DFT results

* IF5 (space group I4mm): vdW-DF-cx V/N 18.8 Å³/atom; vs lab value: IF5 (C2/c): volume = 15.91 Å³/atom (diffraction)
* LaCI (space group C2/m, monoclinic): r2SCAN+rVV10 exfoliation energy 13.5 meV/Å^2
* LaCoGe (space group Pnma, orthorhombic): DFT-r2SCAN ΔHf -0.53 eV/atom
* Be4GaAsTe4 (space group R3m, rhombohedral): r2SCAN+rVV10 calculated energy gap 1.70 eV
* Zn(bipyridine)[Pt(CN)4] at −0.4% strain: the DFT code (rVV10) E_bind(SO2) 67.9 kJ mol⁻¹, E_bind(N2O) 32.7 kJ mol⁻¹, D_calc 1.34 g/cc, maximum diameter of a sphere that can diffuse through 4.1 Å
* beta-Ca3N2, ion: Ca, by: vacancy: the learned potential PET-MAD (on structures that it relaxed and DFT didn't) activation energy for Ca vacancy hopping (machine-learned force field) 0.67 eV, Ca vacancy migration barrier for 3D diffusion (machine-learning potential) 0.67 eV
* half-Heusler YPdBi, (100) surface plane: DFT-r2SCAN WF 3.53 eV
* LaZn3P3 (space group P63/mmc, hexagonal): r2SCAN+rVV10 D_calc 5.02 g/cc, energy relative to the most stable decomposition products 15 meV atom⁻¹, cohesive energy per atom 3.59 eV/atom
* ZrTiSi3Sb (space group Cmcm, orthorhombic): DFT-r2SCAN calculated energy gap 0.00 eV
* Sb dissolved in Rh at 350°C under −1.5 GPa: PBEsol barriers and modes in the five-frequency model (remark: positive pressure is hydrostatic tension) log₁₀ D_solute (cm²/s) -31.94
* Ca2P2Se6 (space group P21/c, monoclinic): an estimate of Ce³⁺'s light (PBEsol ΔSCF and a learned potential's force constants, scaled to measurement) est. Ce(III) 5d-to-4f transition energy in emission 2.42 eV
* Ca4Rh3H12 (space group Im-3m, cubic), (100) surface plane: r2SCAN+rVV10 surface energy γ 1.28 J/m^2
* CaMgSi (space group Pnma, orthorhombic): DFT-r2SCAN V/N 22.8 Å³/atom; vs lab value: volume = 22.68 Å³/atom (100 K, diffraction)
* LaB2C2 (space group P4/mbm), (001) surface: r2SCAN+rVV10 WF 2.64 eV
* ZrO2 (space group P42/nmc): G₀W₀@r2SCAN G0W0-corrected r2SCAN minimum direct band gap 6.15 eV, r2SCAN-based G0W0 direct–fundamental gap difference 0.09 eV; vs lab value: ZrO2 (tetragonal, P42/nmc): smallest direct gap = 5.87 eV (film, nanostructure, 5 nm layers in Al2O3 nanolaminate, Al2O3 absorption subtracted, optical transmission and reflection)
* Bi2UO6 (space group P-3m1, trigonal): DFT-HSE06 calculated energy gap 2.68 eV